Crystal, Space group, Case, experimental value, Method, Remark, Result
pyrite-type PdN2, Pa-3, -, -, HSEsol, -, calculated width of the largest electronic gap close to E_F 0.294 eV; calculated gap between the highest occupied and lowest unoccupied levels 0.294 eV
LaSeF, "P6₃/mmc, #194", -, "band gap = 2.81 eV (powder, diffuse reflectance)", DFT (r2SCAN), -, calculated energy gap 2.15 eV
AlV₂, "I4/mmm, #139", "Va_V⁰ center, 27-atom supercell", -, SCAN+rVV10, -, DOS within ~0.4 eV of E_F 0.881 states/eV per atom
Bi10Te3, R-3m, -, -, DFT (r2SCAN), -, DOS within ~0.4 eV of E_F 0.148 states/eV per atom
Mo₄NbSSe₉, "Cm, #8", "2D form, 1-layer slab", -, mTASK, -, DOS within ~0.2 eV of E_F 0.377 states/eV per atom
orthorhombic TiLaO₃, -, "Br_O center (4-fold site), substitution level 1/24", -, hybrid DFT (HSE06), doubtful: the cell isn't fully relaxed, DOS within ~0.4 eV of E_F 0.219 states/eV per atom
MnV2O4, I41/amd, "Cu substituting for Mn, 1 in 4", -, DFT (r2SCAN), not the ground state, cell length a 5.944 Å; unit-cell edge length c 8.528 Å; average distance from the dopant site to its 4 nearest neighbors 1.990 Å; relative variation of the volume per atom -1.485 %
Pd₂SeS₃ (100), "P2₁, #4", t_film = 5.8 Å, -, r2SCAN+rVV10, -, calculated direct band gap 1.024 eV
Ni₆Ir₂Mn (010), "P1̄, #2", t_film = 8.5 Å, -, DFT-LDA, not the ground state, net spin moment 0.51 μB per atom
Al₄PtIr₃, "Pmmm, #47", -, -, hybrid DFT (HSE06), -, volume 13.6 A^3/atom
Ni3Ag7Cu2Sn4, Pm, -, -, DFT (PBEsol), -, cell length a 5.630 Å; unit-cell edge length b 4.486 Å; unit-cell edge length c 10.17 Å
Ta₄CS₅ (100), "C2/m, #12", t_film = 21.9 Å, -, DFT (PBEsol), -, work function 4.18 eV
CoTe, "P4/nmm, #129", -, -, DFT (r2SCAN), -, DOS within ~0.2 eV of E_F 0.852 states/eV per atom; mean Fermi velocity ⟨v_F⟩ 3.357 10⁵ m/s
Sr2Mn3As2O2, I4/mmm, "(100) surface, 7.8 Å film", -, DFT (PBEsol), -, DOS within ~0.2 eV of E_F 0.603 states/eV per atom; degree of spin polarisation around E_F -48.92 %; maximum site-projected spin moment 3.800 μ_B
NbCa₂N₃, "Cmc2₁, #36", "C_N center (5-fold site), 8.33% C-doped", -, DFT (r2SCAN), -, net spin magnetic moment per cell 1 μ_B; maximum site-projected spin moment 0.473 μ_B
1T-Ta₂CS₂, -, "2D form, 1-layer slab", -, TM, doubtful: it includes the strain energy of another functional's geometry, heat of formation -1.03 eV per atom
Al₄PdY₅, "P4/mmm, #123", "Vac_Y⁰ center (site 1 of 3), 40-atom supercell", -, r2SCAN-L, -, DOS within ~0.4 eV of E_F 0.569 states/eV per atom
HfZrV4, F-43m, "Ti substituting for Hf, 1 in 4", -, hybrid DFT (HSE06), -, DOS within ~0.4 eV of E_F 1.419 states/eV per atom
Mo₄TaSe₁₀, "P1, #1", -, -, r2SCAN+D3(BJ), -, volume 20.6 A^3/atom
InPdCa₄ (100), "C2/c, #15", t_film = 8.5 Å, -, DFT (r2SCAN), -, DOS within ~0.2 eV of E_F 0.658 states/eV per atom
CaSiN₂ (110), "I4̄2d, #122", t_film = 7.4 Å, -, DFT-LDA, -, electron affinity 1.62 eV
ScAlCl6, R3, "sheet, 2 layers", -, DFT-LDA, -, E_vac − E_VBM 8.16 eV
ReCs₃O₅, "Cmcm, #63", "Vac_O⁰ center (site 2 of 3), 36-atom supercell", -, DD-r2SCANH, doubtful, calculated width of the largest electronic gap close to E_F 3.428 eV
SnZn₂Mg₃ (110), "P4/mmm, #123", t_film = 9.4 Å, -, DFT-LDA, -, calculated energy gap 0.00 eV
GaNi₄Sc₂Ge₃, "P4̄m2, #115", "In_Ge center (4-fold site), substitution level 1/12", -, r2SCAN-L, -, DOS within ~0.4 eV of E_F 0.647 states/eV per atom
SrYPb6, Fm-3m, "neutral Sr vacancy, 32-atom cell", -, LAK, -, DOS within ~0.4 eV of E_F 0.456 states/eV per atom
WIrNi4, F-43m, -, -, MACE-MPA-0 (machine-learned potential), -, volume 12.0 A^3/atom
TlAsSe₃, "P2₁, #4", "Se_As⁰ center, 40-atom simulation cell, with respect to the elemental phases", -, hybrid DFT (HSE06), doubtful: it includes the strain energy of another functional's geometry, E_form 1.32 eV
Cu₇Pd₃, "C2/m, #12", -, -, hybrid DFT (HSE06), -, calculated energy gap 0.00 eV
Ni₄TiZrTe₆, "Pm, #6", -, -, r2SCAN+rVV10, -, DOS within ~0.4 eV of E_F 0.760 states/eV per atom
Zn₃Hg₂S₄Se (010), "Cm, #8", t_film = 7.9 Å, -, vdW-DF-cx, doubtful: it includes the strain energy of another functional's geometry, γ_surf 0.56 J/m2
Al₂Cu₂PtIrTi₂, "P4̄m2, #115", "Vac_Pt⁰ center, 32-atom supercell", -, DFT-LDA, -, DOS within ~0.4 eV of E_F 0.607 states/eV per atom